First-principles data

tetragonal Sn3SeTe2 (space group I4/mmm), +0.5% uniaxial deformation along [001]
functional: r²SCAN
length of lattice vector a: 4.429 Å
lattice parameter c: 18.84 Å
theoretical density: 6.202 g/cc
mean distance to the closest neighbouring atom: 3.073 Å
shortest center-to-vertex distance in the Sn coordination polyhedron: 3.012 Å
maximum first-shell Sn–neighbour separation r_max: 3.241 Å

orthorhombic Zr2AgAuZn4 (space group Amm2)
functional: r²SCAN
length of lattice vector a: 4.376 Å
unit cell dimension b: 6.368 Å
lattice parameter c: 9.736 Å
theoretical density: 9.166 g/cc
mean distance to the closest neighbouring atom: 2.731 Å

LaZn2 (space group Imma), -1.5% biaxial strain in the (010) plane
functional: GGA-PBEsol
length of lattice vector a: 4.536 Å
unit cell dimension b: 7.614 Å
lattice parameter c: 7.174 Å
theoretical density: 7.230 g/cc
mean distance to the closest neighbouring atom: 2.740 Å
shortest center-to-vertex distance in the Zn coordination polyhedron: 2.565 Å
measured: LaZn2 (Imma): a = 4.677, b = 7.615, c = 7.749 Å (diffraction, on the paper's own axes)

VAu2 (space group Cmcm)
functional: GGA-PBEsol
length of lattice vector a: 8.417 Å
unit cell dimension b: 4.779 Å
lattice parameter c: 4.778 Å
theoretical density: 15.37 g/cc
mean distance to the closest neighbouring atom: 2.748 Å
shortest center-to-vertex distance in the Au coordination polyhedron: 2.745 Å
measured: a = 8.482, b = 4.81, c = 4.684 Å (diffraction, on the paper's own axes)

Hf3Nb3Pt2 (space group Pmm2)
functional: r²SCAN
length of lattice vector a: 5.214 Å
unit cell dimension b: 5.331 Å
lattice parameter c: 5.265 Å
theoretical density: 13.67 g/cc
mean distance to the closest neighbouring atom: 2.695 Å
shortest center-to-vertex distance in the Nb coordination polyhedron: 2.601 Å

Cd3Hg2SSe4 (space group R3m), -1% uniaxial strain along [0001]
functional: r²SCAN
length of lattice vector a: 4.334 Å
lattice parameter c: 52.35 Å
theoretical density: 6.354 g/cc
mean distance to the closest neighbouring atom: 2.628 Å
shortest center-to-vertex distance in the Se coordination polyhedron: 2.647 Å
maximum first-shell Se–neighbour separation r_max: 2.673 Å

hexagonal Hf3Rh2PdAl3 (space group P-62m)
functional: r²SCAN
length of lattice vector a: 7.131 Å
lattice parameter c: 3.454 Å
theoretical density: 10.14 g/cc
mean distance to the closest neighbouring atom: 2.643 Å
shortest center-to-vertex distance in the Pd coordination polyhedron: 2.534 Å
maximum first-shell Pd–neighbour separation r_max: 2.534 Å

LiH3O2 (space group C2/m), -0.75% biaxial strain in the (001) plane
functional: HSE06+D3
length of lattice vector a: 7.216 Å
unit cell dimension b: 8.131 Å
lattice parameter c: 3.128 Å
theoretical density: 1.608 g/cc
mean distance to the closest neighbouring atom: 1.146 Å
shortest center-to-vertex distance in the O coordination polyhedron: 0.966 Å
measured: LiH3O2 (C2/m): a = 7.37, b = 8.26, c = 3.19 Å (diffraction, on the paper's own axes); unstrained LiH3O2 (monoclinic, C2/m): density 1.51 g/cm³

rhombohedral Al4BN4P (space group R3m)
functional: r²SCAN
length of lattice vector a: 3.078 Å
lattice parameter c: 39.60 Å
theoretical density: 3.155 g/cc
mean distance to the closest neighbouring atom: 1.878 Å

orthorhombic Cr4CoNiB4 (space group Pmmm), -2% biaxial strain parallel to (100)
functional: r²SCAN
length of lattice vector a: 3.075 Å
unit cell dimension b: 4.263 Å
lattice parameter c: 6.455 Å
theoretical density: 7.239 g/cc
mean distance to the closest neighbouring atom: 1.966 Å
shortest center-to-vertex distance in the Co coordination polyhedron: 1.987 Å

LaWO4 (space group C2/c), -1% biaxial strain in the (010) plane
functional: r²SCAN
length of lattice vector a: 6.926 Å
unit cell dimension b: 11.75 Å
lattice parameter c: 5.071 Å
theoretical density: 7.916 g/cc
mean distance to the closest neighbouring atom: 1.989 Å
shortest center-to-vertex distance in the O coordination polyhedron: 1.851 Å

tetragonal CsAuO (space group I4/mmm)
functional: HSE
length of lattice vector a: 10.31 Å
lattice parameter c: 6.237 Å
theoretical density: 6.932 g/cc
mean distance to the closest neighbouring atom: 2.371 Å
measured: a = 10.16, c = 6.17 Å (diffraction); CsAuO (tetragonal, KAgO type, I-4): density 7.26 g/cm³ (directly measured density)

rhombohedral Hf2V3Rh (space group R-3m), +1% biaxial strain parallel to (0001)
functional: r²SCAN
length of lattice vector a: 5.184 Å
lattice parameter c: 12.59 Å
theoretical density: 10.42 g/cc
mean distance to the closest neighbouring atom: 2.725 Å
shortest center-to-vertex distance in the Hf coordination polyhedron: 3.020 Å
maximum first-shell Hf–neighbour separation r_max: 3.172 Å

tetragonal Hg2MgSTe2 (space group I-4m2)
functional: HSE
length of lattice vector a: 4.482 Å
lattice parameter c: 18.83 Å
theoretical density: 6.259 g/cc
mean distance to the closest neighbouring atom: 2.700 Å
shortest center-to-vertex distance in the S coordination polyhedron: 2.625 Å
maximum first-shell S–neighbour separation r_max: 2.625 Å

orthorhombic Na2PtS2 (space group Immm)
functional: HSE
length of lattice vector a: 3.518 Å
unit cell dimension b: 6.711 Å
lattice parameter c: 8.488 Å
theoretical density: 5.057 g/cc
mean distance to the closest neighbouring atom: 2.604 Å
shortest center-to-vertex distance in the Pt coordination polyhedron: 2.348 Å

orthorhombic C6H9FO4 (space group P212121)
functional: r2SCAN+D3(BJ)
length of lattice vector a: 7.302 Å
unit cell dimension b: 8.167 Å
theoretical density: 1.585 g/cc
mean distance to the closest neighbouring atom: 1.126 Å
shortest center-to-vertex distance in the H coordination polyhedron: 0.980 Å
maximum first-shell H–neighbour separation r_max: 1.095 Å
measured: a = 7.357, b = 8.286, c = 11.789 Å (150 K, diffraction, on the paper's own axes)

S (space group P-1), at 1 GPa
functional: r2SCAN+D3(BJ)
length of lattice vector a: 5.275 Å
unit cell dimension b: 9.509 Å
lattice parameter c: 14.12 Å
theoretical density: 2.191 g/cc
mean distance to the closest neighbouring atom: 2.043 Å
shortest center-to-vertex distance in the S coordination polyhedron: 2.039 Å
measured: S (rhombic α, Fddd) at ambient pressure: density 2.07 g/cm³ (293 K)

trigonal Hf2VS2Se4 (space group P-3m1), +0.8% uniaxial deformation along [0001]
functional: r2SCAN+D3(BJ)
length of lattice vector a: 3.614 Å
lattice parameter c: 18.16 Å
theoretical density: 6.372 g/cc
mean distance to the closest neighbouring atom: 2.558 Å
shortest center-to-vertex distance in the S coordination polyhedron: 2.525 Å
maximum first-shell S–neighbour separation r_max: 2.525 Å

orthorhombic Ca3EuNi4Ge3 (space group Cmcm)
functional: PBE+U
length of lattice vector a: 4.191 Å
unit cell dimension b: 10.57 Å
lattice parameter c: 19.87 Å

trigonal InGa3Al4N8 (space group P3m1)
functional: HSE
length of lattice vector a: 3.179 Å
lattice parameter c: 20.71 Å
theoretical density: 4.983 g/cc
mean distance to the closest neighbouring atom: 1.914 Å
shortest center-to-vertex distance in the N coordination polyhedron: 1.867 Å
maximum first-shell N–neighbour separation r_max: 2.053 Å

tetragonal NiPdSi2 (space group P4mm)
functional: r²SCAN
length of lattice vector a: 3.237 Å
lattice parameter c: 4.896 Å
theoretical density: 7.163 g/cc
mean distance to the closest neighbouring atom: 2.356 Å

triclinic C6H3F5O3Se (space group P-1)
functional: r2SCAN+D3(BJ)
length of lattice vector a: 4.622 Å
lattice parameter c: 17.02 Å
theoretical density: 2.446 g/cc
mean distance to the closest neighbouring atom: 1.278 Å
shortest center-to-vertex distance in the Se coordination polyhedron: 1.653 Å
maximum first-shell Se–neighbour separation r_max: 1.967 Å

orthorhombic Sn3Pb3C4Ge2 (space group Pmm2)
functional: r²SCAN
length of lattice vector a: 3.843 Å
unit cell dimension b: 3.939 Å
lattice parameter c: 16.85 Å
theoretical density: 7.621 g/cc
mean distance to the closest neighbouring atom: 2.356 Å
shortest center-to-vertex distance in the Ge coordination polyhedron: 2.563 Å

orthorhombic H3GaNF3 (space group Aem2)
functional: r²SCAN
length of lattice vector a: 5.453 Å
unit cell dimension b: 5.453 Å
lattice parameter c: 9.626 Å
theoretical density: 3.336 g/cc
mean distance to the closest neighbouring atom: 1.460 Å
shortest center-to-vertex distance in the F coordination polyhedron: 1.858 Å
measured: a = 5.446, b = 5.446, c = 9.866 Å (diffraction, on the paper's own axes)